DFT results

Al₂As₄Ga₃P in R3m, -0.8% strain applied along the [112̄0] axis
functional: DFT (PBEsol)
V/N: 22.1 Å^3/atom

Al₂Pd in Fm3̄m
functional: DFT (PBEsol)
V/N: 17.0 Å^3/atom

Cd₄Te₅Zn in I4̄m2
functional: DFT (PBEsol)
V/N: 32.9 Å^3/atom

Si in Ia-3
functional: optPBE-vdW
V/N: 18.8 Å^3/atom
measured: volume 18.26 Å³/atom (diffraction)

InPdZr₂ in P4/mmm
functional: DFT (LDA)
V/N: 18.8 Å^3/atom

Sr2IrRuFe2Si4 in C222
functional: DFT (r2SCAN)
V/N: 17.7 Å^3/atom

Al₃As₃In₅P₅ in P3m1
functional: DFT (r2SCAN)
V/N: 24.7 Å^3/atom

Ba₂Lu₂O₅ in P4/mmm, +3% equibiaxial strain in (001)
functional: MACE-MPA-0 (machine-learned potential)
V/N: 18.2 Å^3/atom

CuHfSi₂ in P4/nmm, -1.2% equibiaxial strain in (001)
functional: r2SCAN+SOC
V/N: 14.9 Å^3/atom

CaGeIr₂Si in I4mm
functional: HSE12s
V/N: 17.1 Å^3/atom

In₄SSe₃ in R3m, +2% equibiaxial strain in (0001)
functional: r2SCAN+D3(BJ)
V/N: 29.4 Å^3/atom

Al₃As₄B₂Sb in R3m
functional: DFT (r2SCAN)
V/N: 20.4 Å^3/atom

Bi₂La₄PSb in P2/m
functional: hybrid DFT (HSE06)
V/N: 33.7 Å^3/atom

Hg₃MgTe₄ in P3m1
functional: DFT (LDA)
V/N: 33.3 Å^3/atom

PdCu4As in F-43m
functional: r2SCAN-L
V/N: 13.6 Å^3/atom

ZnCd3SSeTe2 in Cm
functional: DFT (PBEsol)
V/N: 28.5 Å^3/atom

Ag₄ScSr₂YZn₂ in C222
functional: AM05
V/N: 23.9 Å^3/atom

FLuSe in P4/nmm
functional: r2SCAN+D3(BJ)
V/N: 16.6 Å^3/atom

AgAuGa₄In₂La₂ in C2, +1.6% equibiaxial strain in (001)
functional: hybrid DFT (HSE06)
V/N: 22.7 Å^3/atom

MgTa2Sn in P4/mmm
functional: DFT (r2SCAN)
V/N: 18.8 Å^3/atom

Ca₂MgNP in P4/mmm
functional: DFT (PBEsol)
V/N: 18.3 Å^3/atom

KPSr in F4̄3m
functional: DFT (LDA)
V/N: 31.6 Å^3/atom

NiPt5Cu4Ga2 in C2/m, at 8 GPa
functional: SOGGA
V/N: 12.7 Å^3/atom

BaCaO₆SrW in I4̄
functional: MACE-MPA-0 (machine-learned potential)
V/N: 14.9 Å^3/atom

SrN6 in Fddd, at 2.5 GPa
functional: AM05
V/N: 14.4 Å^3/atom

SrHgSn in P63mc, +1% uniaxial strain along [0001]
functional: DFT (r2SCAN)
V/N: 29.5 Å^3/atom

ZrVGe in P4/nmm
functional: HSE12s
V/N: 16.6 Å^3/atom

wurtsalt ZnZrN2 in P3m1, at 5 GPa
functional: PET-MAD-S 1.6+D3(BJ) (machine-learned potential)
V/N: 11.8 Å^3/atom

N₂Ti₃Zr in Amm2
functional: SevenNet-0 (machine-learned potential)
V/N: 13.3 Å^3/atom

AgAu₄Ni in P4/mmm
functional: hybrid DFT (HSE06)
V/N: 16.3 Å^3/atom

As₄Cd₂SiSn in I4̄2m, +2.4% strain applied along the [100] axis
functional: hybrid DFT (HSE06)
V/N: 26.3 Å^3/atom

Ta2Au in I4/mcm
functional: PET-OMat-S (machine-learned potential)
V/N: 18.4 Å^3/atom